r²SCAN + spin-orbit coupling predicts that holes in the valence band of Sr2NdTaO6 (P2_1/c) (remark: The holes are so heavy that they may hop rather than move in bands, which the calculation assumes) has a 300 K Seebeck coefficient when doped to 1e+18 carriers per cubic centimeter of 790 μV/K, a 300 K Seebeck coefficient when doped to 1e+19 carriers per cubic centimeter of 592 μV/K, a 300 K Seebeck coefficient when doped to 1e+20 carriers per cubic centimeter of 394 μV/K and a 300 K Seebeck coefficient when doped to 1e+21 carriers per cubic centimeter of 199 μV/K. r²SCAN + spin-orbit coupling gives free carriers (electrons) in BaB2Se6 (Cmce) a 300 K Seebeck coefficient when doped to 1e+18 carriers per cubic centimeter of -619 μV/K, a 300 K Seebeck coefficient when doped to 1e+19 carriers per cubic centimeter of -421 μV/K, a 300 K Seebeck coefficient when doped to 1e+20 carriers per cubic centimeter of -228 μV/K and a 300 K Seebeck coefficient when doped to 1e+21 carriers per cubic centimeter of -71 μV/K. r²SCAN+rVV10 gives Au2(SeO3)2(SeO4) (Cmc2_1) an average on-site force constant of Au of 472 N/m, an average on-site force constant of Se of 598 N/m and an average on-site force constant of O of 260 N/m. r²SCAN+U predicts that Li2CoCl4 (P2/m) has a net spin moment of 0.0 μB per atom. As measured, Li2CoCl4 (Cmmm) has a saturation moment per atom of 0.34 μB (powder, in a saturating field, 2.5 K, SQUID magnetisation at 70 kOe). r²SCAN+rVV10 gives Ba2SnSb2 (Cmc2_1) (at a temperature of 600 K) a single-grain lattice thermal conductivity κ_l (a axis, 100 nm grain) of 0.76 W m-1 K-1, a lattice thermal conductivity κ_L of an individual 100 nm crystallite along the b axis of 0.41 W m-1 K-1 and a κ_L along c in a single 100 nm grain of 0.41 W m-1 K-1. r²SCAN + spin-orbit coupling gives holes in the valence band of BaC2 (C2/c) a 900 K Seebeck coefficient when doped to 1e+18 carriers per cubic centimeter of 859 μV/K, a 900 K Seebeck coefficient when doped to 1e+19 carriers per cubic centimeter of 660 μV/K, a 900 K Seebeck coefficient when doped to 1e+20 carriers per cubic centimeter of 462 μV/K and a 900 K Seebeck coefficient when doped to 1e+21 carriers per cubic centimeter of 265 μV/K. r²SCAN + spin-orbit coupling gives Cu3AuS2 (P1) (remark: The undoped crystal's own electrons and holes change the coefficient by 10 μV/K or more up to 10¹⁸ per cm³ at 600 K and up to 10¹⁹ at 900 K, and the second set's often at heavier doping and lower temperature too. Those values, of which some even have their sign reversed, hang on the gap, and on giving electrons and holes the same relaxation time. r2SCAN usually makes a gap too narrow. HSE06 gives these bands a gap of 1.12 eV) a n_i at 300 K of 9.7e+14 cm⁻³, a n_i at 600 K of 3.7e+17 cm⁻³ and a n_i at 900 K of 3.8e+18 cm⁻³. r2SCAN predicts that CsV3O6(SeO3)2 (P63) (at 300 K) has a 100 × F_cubic/F_harmonic at classical thermal displacements of 14, a percent 4-phonon contribution to τ⁻¹ of heat-carrying phonons of 9 and a coherences' conductivity κ_C as a percentage of total lattice thermal conductivity of 16. r2SCAN gives MgMnN2 (R-3m) an enthalpy of formation of -0.9 eV/atom. r²SCAN + spin-orbit coupling predicts that free carriers (electrons) in ScAlCO (P6_3mc) has a 900 K Seebeck coefficient when doped to 1e+18 carriers per cubic centimeter of -742 μV/K, a 900 K Seebeck coefficient when doped to 1e+19 carriers per cubic centimeter of -545 μV/K, a 900 K Seebeck coefficient when doped to 1e+20 carriers per cubic centimeter of -349 μV/K and a 900 K Seebeck coefficient when doped to 1e+21 carriers per cubic centimeter of -167 μV/K. r2SCAN predicts that CsSm2CuSe4 (Cmcm) has an average high-frequency dielectric constant ε_∞ of 6.70, an average static dielectric constant of 14.5, an average polar phonon energy of 23 meV and a mean phonon frequency of 15 meV. r²SCAN + spin-orbit coupling gives holes in the valence band of YAl3O6 (C2/c) a 900 K Seebeck coefficient when doped to 1e+18 carriers per cubic centimeter of 780 μV/K, a 900 K Seebeck coefficient when doped to 1e+19 carriers per cubic centimeter of 582 μV/K, a 900 K Seebeck coefficient when doped to 1e+20 carriers per cubic centimeter of 384 μV/K and a 900 K Seebeck coefficient when doped to 1e+21 carriers per cubic centimeter of 188 μV/K.